First-principles data

| Crystal | Symmetry | observed | Functional | Remark | Result |
|---|---|---|---|---|---|
| Y<sub>4</sub>PdCd | F-43m, no. 216 | - | G0W0 from r2SCAN | - | excited-electron lifetime at 2 eV from one-shot GW 3.38 fs; single-shot GW inelastic MFP of excited electrons at 2 eV 0.3 nm; single-shot GW inelastic MFP of excited electrons at 5 eV 0.1 nm; hot-hole lifetime at 2 eV (G0W0) 2.0 fs; hole IMFP at 2 eV (G0W0) 0.5 nm |
| ZnIn<sub>2</sub>SnP<sub>4</sub> | I-4, no. 82 | - | r2SCAN | - | volume 24.1 Å³ per atom |
| YPt<sub>2</sub>Si(1 1 0) surface | Pnma, no. 62 | - | r2SCAN | - | surface formation energy 1.48 J m⁻² |
| DyPdZn | P-62m, no. 189 | - | r2SCAN | 4f moments left out | magnetic moment 0.00 μB/atom |
| defect chalcopyrite CdGa2Se4 | I-4 | - | r2SCAN+rVV10 | - | shear modulus μ 21 GPa; E 55 GPa |
| La3Te4 | I-43d | bulk modulus = 50 GPa (experimental value quoted in Table 1) | PBEsol | - | bulk modulus B<sub>0</sub> 59 GPa |
| Sr2NiMoO6 | I4/m | ordered moment = 1.92 μB (for Ni, 2 K, neutron powder diffraction) | r2SCAN | - | site magnetic moment (max.) 1.65 μB; magnetic polarization J 0.00 T; energetic preference for ferromagnetism over the lowest-lying alternative ordering -32 meV per magnetic atom |
| TbNi6Ge4 (terbium nickel germanide) | P-6m2, hexagonal | - | r2SCAN | - | shear modulus μ 60 GPa; E 160 GPa |